First-principles data

Compound	Symmetry	Case	Theory	V/N [Å³/atom]	experiment
Cs$_2$GeCl$_3$Br	I4mm, No. 107	-	LDA	31.9	-
magnesium zinc scandium selenide (MgZnSc$_4$Se$_8$)	F$\bar{4}$3m, No. 216	-	GGA-PBEsol	23.7	-
NbMo3Se6Te2	P3m1	at 2 GPa	rev-vdW-DF2	21.1	-
Ta2N	P-31m	-	r²SCAN	13.3	-
Ag3Au5Al6	Amm2	-	EAM (force field)	17.4	-
SrNbPO2	P4/mmm	-	r²SCAN	16.6	-
Mn-Fe-Co-Ni compound MnFeCoNi	I$\bar{4}$m2, No. 119	at 6 GPa	LDA	9.7	-
ordered Si$_{0.75}$Ge$_{0.25}$C	Amm2, No. 38	-	r²SCAN	11.2	-
La-Ga-Bi compound LaGaBi$_2$	P6/mmm, No. 191	-	MACE-MPA-0 (machine-learned potential)	30.3	volume = 29.10 Å³/atom (295 K, diffraction)
Sc$_2$Fe$_2$CSn$_2$	C2/m, No. 12	no spin	r²SCAN	16.7	-
InGa$_5$Te$_3$Se$_3$	Cm, No. 8	-0.5% biaxial strain in the (001) plane	rev-vdW-DF2	28.4	-
C26H10F4S4	P21/c	at 1.5 GPa	rVV10	10.4	C26H10F4S4 (P21/c) at ambient pressure: volume = 11.46 Å³/atom (113 K, diffraction)
Ga$_3$Al$_5$P$_7$As	R3m, No. 160	-1.5% biaxial strain in the (0001) plane	HSE06	20.2	-
dichromium boride (Cr$_2$B)	I4/mcm, No. 140	+2% biaxial strain in the (001) plane	r²SCAN	9.5	unstrained Cr2B (I4/mcm): volume = 9.67 Å³/atom (diffraction)
Pb2In2O5	Immm	-	SevenNet-l3i5 (machine-learned potential)	25.1	-
PtCoNi2Si8	R-3m	at 6 GPa	HSE06	13.0	-